Simulation summary

Compound, Symmetry, System, Functional, Remark, net magnetization [Bohr magnetons per atom], lab value
Li₄Mn₅O₁₆Sn₃, "Cm, No. 8", -, DFT (r2SCAN), -, 0.68, -
AgCoCu₃, "Imm2, No. 44", -, DFT-PBE, -, 0.33, -
AlLa₂O₆V, "P4/mmm, No. 123", -, DFT-PBEsol, -, 0.17, -
corundum-type O₃V₂, "R3̄c, No. 167", +3% uniaxial strain along [0001], DFT (r2SCAN), -, 0.80, -
fcc Fe, -, -, PBE+D2, doubtful, 0.45, "Fe (fcc, Fm-3m): saturation moment per atom 2.5 μB (film, metastable fcc, epitaxial, high-spin, lattice constant 3.65 A)"
NbO₈TiV₂, "Pm, No. 6", -, DFT (r2SCAN), -, 0.25, -
Ag₃Cr₂NiO₆, "C2/m, No. 12", -, DFT (r2SCAN), -, 0.58, -
Fe₃Ni₂, "Immm, No. 71", -, PW91, -, 1.79, "Fe0.6Ni0.4 (alloy, Fm-3m): saturation moment per atom 1.8 μB (experimental value quoted from Swartzendruber et al.)"
VReTe4, P-6m2, at 3 GPa, HSEsol, -, 0.33, -
CrGe₃La, "P6₃/mmc, No. 194", +3% biaxial strain in the (11-20) plane, DFT (r2SCAN), -, 0.44, "unstrained CrGe3La (hexagonal, P63/mmc): saturation moment per atom 0.25 μB"
CFe₃Ga, "Pm3̄m, No. 221", -, DFT-PBEsol, -, 0.63, -
F₆MnNa₂Zn, "P4/mmm, No. 123", -, DFT (r2SCAN), -, 0.00, -
KCoP2O7, P-1, -, PBE+U, -, 0.00, -
AsAuCo, "P6̄2m, No. 189", -, DFT-PBEsol, -, 0.29, -
Heusler MnRh2Ge, Fm-3m, -, LAK, -, 1.26, "saturation moment per atom 1.07 μB (L21, spontaneous magnetisation at 4.2 or 5 K)"
FeMnNi, "Cm, No. 8", -, vdW-DF, -, 0.00, -